Computed values

compound; space group; case; theory; remark; result; measured
hydrogen sulfide; P42nm; -; PBEsol+D3(BJ); -; volume 12 Å³ per atom; H2S (P42): volume 15.50 Å³/atom (diffraction)
LaAu3SiAl; P2/m; -; PET-OMat-S (machine-learned potential); -; volume 20 Å³ per atom; -
Ga6AsN5; P31m; -; SevenNet-0 (machine-learned potential); -; elastic constant C44 43.03 GPa; -
HfWO4; P4/mmm; uniaxial ε_[001] = +1.5%, ε⊥ = 0; DFT (PBE); -; density of states within about 0.2 eV of the Fermi level 0.780 states/eV per atom; -
TiSi5N8; R-3m; -; MACE-MPA-0 (machine-learned potential); -; "elastic constant C44 203.9 GPa; Poisson's ratio (Hill average) 0.206; longitudinal speed of sound in a polycrystal 12.06 km/s; transverse speed of sound in a polycrystal 7.336 km/s; elastic Debye temperature 1163 K"; -
La2AuZn; P4/mmm; -; DFT (PBE); -; "density of states within about 0.2 eV of the Fermi level 0.938 states/eV per atom; mean Fermi velocity 3.352 10⁵ m/s"; -
KLaRu2S6; P4/mmm; -; MACE-MPA-0 (machine-learned potential); -; bulk modulus 84 GPa; -
K2NaInAs2; Ibam; -; PET-MAD-S 1.6+D3(BJ) (machine-learned potential); without LO-TO splitting; top optical phonon 220 cm⁻¹; -
Cd2Os2O7; Fd-3m; -1% uniaxial strain along [111]; PET-OMAD-S (machine-learned potential); -; "energy relative to the unstrained cell 0.940 meV/atom; uniaxial stress, positive in tension -2.517 GPa"; -
PbSiCSn; P3m1; -; PET-MAD-S 1.6 (machine-learned potential); -; volume 21 Å³ per atom; -
SnGe; P3m1; -; DFT (PBEsol); -; volume 29 Å³ per atom; -
cadmium bromide; -; 2D sheet; rSCAN; -; ionization potential 7.7 eV; -